According to r2SCAN, Pb2CrWO6 in Fm-3m, cubic ([110] axis strained uniaxially by +1.6%) has a density of 9.972 g/cm³, a mean distance to the nearest neighbour of 2.129 Å, a shortest distance from O to its first shell of neighbours of 1.955 Å, a longest distance from O to its first shell of neighbours of 2.001 Å and a mean transverse strain of -0.514 %. According to MACE-MPA-0 (machine-learned potential), Ir7RhNi2 in P3m1 (+3% uniaxial strain along [0001], other dimensions held) has an energy relative to the unstrained cell of 15.64 meV/atom and a uniaxial stress, positive in tension of 11.74 GPa. According to evGW0@r²SCAN, Ba4YSbS8 in Cmmm, orthorhombic has a calculated smallest direct gap of 2.010 eV. At the BEEF-vdW level, MnFeCo6 in Pmmm shows a density of states within about 0.4 eV of the Fermi level of 1.379 states/eV per atom, a spin polarisation near the Fermi level of -20.04 % and a largest spin moment on one atom of 2.177 μB. At the r2SCAN level, MoPdTe4 in P21/c, monoclinic shows a formation energy of -0.18 eV per atom. At the LDA level, B2 RhFe in Pm-3m, cubic shows a density of states within about 0.2 eV of the Fermi level of 1.379 states/eV per atom, a mean Fermi velocity of 2.894 10⁵ m/s, a spin polarisation near the Fermi level of -47.15 %, a shear modulus (Hill average) of 74.48 GPa, a Young's modulus (Hill average) of 199.3 GPa and an elastic constant C11 of 257.2 GPa. Measurements on RhFe (Pm-3m) find a Young's modulus of 170 GPa (measured Young's modulus). According to r2SCAN, Fe2MnB2 in P4/mbm, tetragonal (remark: doubtful) has an orbital moment of the most magnetic element of 0.015 μB. At the r2SCAN level, FeIr8 in I4/mmm, tetragonal (+2% isotropic strain within the (001) plane) shows a lattice constant a of 8.281 Å, a lattice constant c of 3.763 Å, a density of 20.51 g/cm³, a mean distance to the nearest neighbour of 2.703 Å, a shortest distance from Ir to its first shell of neighbours of 2.700 Å and a longest distance from Ir to its first shell of neighbours of 2.771 Å.